Calculated properties

Formula & Space group & measured & Functional & Average volume per atom [Å^3/atom] \\
\hline
TiMnSr$_3$O$_7$ & I4mm & - & r2SCAN+U & 12.5 \\
Th3Fe & Pnma & - & LDA & 24.7 \\
Na2MnBr4 & Cmmm & - & r2SCAN+U & 28.8 \\
Zn$_5$Sm & F$\bar{4}$3m & Zn5Sm (P6/mmm): volume = 17.68 Å³/atom (diffraction) & GGA-PBE & 18.2 \\
K2VBr4 & Pbam & - & GGA-PBE & 32.5 \\
AlNbO4 & Pnnm & - & r2SCAN+rVV10 & 11.3 \\
TaOsCoO$_6$ & P4$_2$nm & - & r²SCAN & 11.0 \\
SrLuCuTe3 & Cmcm & - & GGA-PBE & 29.4 \\
Fe3VO6 & Pna21 & - & r2SCAN+U+rVV10 & 10.6 \\
BiSn$_3$PdCs$_3$ & P2$_1$/m & - & GGA-PBE & 44.5 \\
HgNaP & P6$_3$/mmc & - & HSE06 & 23.3 \\
NiRuCl6 & P312 & - & r2SCAN+U & 24.3 \\
niobium oxytriiodide & C2 & - & r2SCAN+rVV10 & 31.3 \\
alpha-lithium iridate & - & - & r²SCAN & 8.9 \\
RhNiSr$_2$O$_6$ & I4/m & - & r2SCAN+U & 12.0 \\
Ti$_2$CrO$_6$ & P4$_2$/mnm & - & r2SCAN+U+rVV10 & 10.1 \\
YLaSeS$_2$ & Cmc2$_1$ & - & r2SCAN+rVV10 & 25.2 \\
BiMn$_3$Na$_3$P$_2$ & C2/m & - & r2SCAN+rVV10 & 20.9 \\
Al$_3$Li$_8$As & I$\bar{4}$m2 & - & GGA-PBE & 15.7 \\
Fe$_4$HfLu & F$\bar{4}$3m & - & r²SCAN & 15.0 \\
Nb$_2$La$_4$N$_7$ & P4/mmm & - & r²SCAN & 15.9 \\
Ni$_4$Mg$_2$GeO$_8$ & I4/mmm & - & GGA-PBEsol & 9.5 \\
potassium stannate & Cmc2$_1$ & K2SnO3 (Pnma): volume = 17.66 Å³/atom (diffraction) & r2SCAN+rVV10 & 17.2 \\
SnCs$_2$I$_3$Br$_3$ & Pmn2$_1$ & - & r2SCAN+rVV10 & 39.4 \\